compound & space group & case & method & result & observed \\
\hline
BaPd$_{5}$ & #191 & - & DFT-LDA & lattice constant a 5.434 Å; lattice constant c 4.292 Å; density 10.13 g/cm³; mean distance to the nearest neighbour 2.738 Å; shortest distance from Pd to its first shell of neighbours 2.658 Å; longest distance from Pd to its first shell of neighbours 2.717 Å & a = 5.54, c = 4.33 Å (CaCu5 type, X-ray powder diffraction), density = 9.66 g/cm³ (CaCu5 type, X-ray density, X-ray powder diffraction) \\
Gd$_{2}$Pt$_{2}$Cd & #127 & - & PBE+U & lattice constant a 7.841 Å; lattice constant c 3.746 Å & - \\
PtNi3Ge4 & Cmmm & - & GGA-PBEsol & lattice constant a 5.882 Å; lattice constant b 11.83 Å; lattice constant c 3.074 Å; density 10.28 g/cm³; mean distance to the nearest neighbour 2.570 Å; shortest distance from Pt to its first shell of neighbours 2.676 Å & - \\
LiAu & #166 & - & GGA-PBE & lattice constant a 2.949 Å; lattice constant c 12.93 Å; density 10.43 g/cm³; mean distance to the nearest neighbour 2.747 Å & - \\
BaCuP & #194 & at 1 GPa & r2SCAN meta-GGA & lattice constant a 4.171 Å; lattice constant c 9.148 Å; density 5.586 g/cm³; mean distance to the nearest neighbour 2.713 Å; mean distance from the P site to its 3 nearest neighbours 2.408 Å & BaCuP (P63/mmc) at ambient pressure: a = 4.239 Å (X-ray diffraction) \\
ZrTa$_{3}$Si$_{4}$ & #25 & at 8 GPa & DFT-LDA & lattice constant a 3.550 Å; lattice constant b 7.456 Å; lattice constant c 4.543 Å; density 10.31 g/cm³; mean distance to the nearest neighbour 2.564 Å; shortest distance from Si to its first shell of neighbours 2.545 Å & - \\
ordered In$_{0.5}$Al$_{0.5}$N & #156 & +1.5% uniaxial strain along [0001] & GGA-PBE & lattice constant a 3.329 Å; lattice constant c 16.69 Å; density 5.281 g/cm³; mean distance to the nearest neighbour 1.990 Å; shortest distance from Al to its first shell of neighbours 1.894 Å; longest distance from Al to its first shell of neighbours 2.007 Å & - \\
Ti$_{12}$In$_{2}$TlSn & #187 & +2.25% uniaxial strain along [0001] & GGA-PBEsol & lattice constant a 5.808 Å; lattice constant c 9.678 Å; density 6.621 g/cm³; mean distance to the nearest neighbour 2.884 Å; shortest distance from Sn to its first shell of neighbours 2.904 Å; longest distance from Sn to its first shell of neighbours 2.934 Å & - \\